DFT results

Within MACE-MPA-0 (machine-learned potential), Heusler Co₂FeGe is found to have a ΔE_f of -0.16 eV per atom. In experiments on it, the formation enthalpy is -46.39 kJ/mol (powder, 298 K, high-temperature direct synthesis calorimetry).
Sn₆Ge₃Si₅ (space group Cm) was studied in r2SCAN+rVV10 (remark: doubtful: it includes the strain energy of another functional's geometry), where its ΔE_f equals 0.12 eV per atom.
Within r²SCAN, TiNbInC (space group P-6m2) (remark: doubtful: it includes the strain energy of another functional's geometry) is found to have a ΔE_f of -0.71 eV per atom.
KAlGeO4 (space group P31c) was studied in GGA-PBE (remark: doubtful: it includes the strain energy of another functional's geometry), where its ΔE_f equals -2.17 eV per atom.
Within PET-OMat-S (machine-learned potential), Zr₂NbN₃ (zirconium niobium nitride) (space group P3̄m1) is found to have a ΔE_f of -1.53 eV per atom.
Within r2SCAN+D3(BJ), magnesium antimonate (space group P4₂/mnm) is found to have a ΔE_f of -2.00 eV per atom. When it is measured, the formation enthalpy is -1743 kJ/mol, or -2.007 eV/atom (bystromite (tetragonal), powder, 298.15 K, high-temperature oxide melt solution calorimetry).
ScInN₂ (scandium indium nitride) (space group P4/mmm) was studied in LDA, where its ΔE_f equals -1.30 eV per atom.
ZrPtSi₂ (zirconium platinum silicide) (space group Pmn2₁) was studied in GGA-PBEsol (remark: doubtful: it includes the strain energy of another functional's geometry), where its ΔE_f equals -0.79 eV per atom.
Within r²SCAN, the Fe-Pt-Pd-Ni compound FePtPdNi (space group Pmmm) (remark: doubtful: it includes the strain energy of another functional's geometry) is found to have a ΔE_f of -0.21 eV per atom.
ScInO₃ (scandium indium oxide) (space group R3c) was studied in GGA-PBEsol, where its ΔE_f equals -2.59 eV per atom.
Within GGA-PBE, platinum dialuminide (space group I4/mcm) is found to have a ΔE_f of -0.69 eV per atom. Experimentally, PtAl2 (Fm-3m) has a formation enthalpy of -252 kJ/mol (quoted from the de Boer and Pretorius compilations).
Within GGA-PBE, monoclinic barium bismuthate (space group C2/m) is found to have a ΔE_f of -1.84 eV per atom.
K₂Bi₂SnS₆ (potassium bismuth tin sulfide) (space group P3̄1m) was studied in MACE-MPA-0 (machine-learned potential), where its ΔE_f equals -0.67 eV per atom.
Within LDA, VRuO₄ (vanadium ruthenium oxide) (space group P2₁/c) is found to have a ΔE_f of -1.96 eV per atom.
An ultrathin sheet of Ni₂STe (space group R3m) (layer count 1) was studied in LDA (remark: doubtful: it includes the strain energy of another functional's geometry), where its ΔE_f equals -0.08 eV per atom.
Within PBE+D3, antimony selenide (space group Pnma) (remark: doubtful: it includes the strain energy of another functional's geometry) is found to have a ΔE_f of -0.25 eV per atom. When Sb2Se3 (Pnma) is measured, the formation enthalpy is -128.7 kJ/mol, or -0.26678 eV/atom (298.15 K).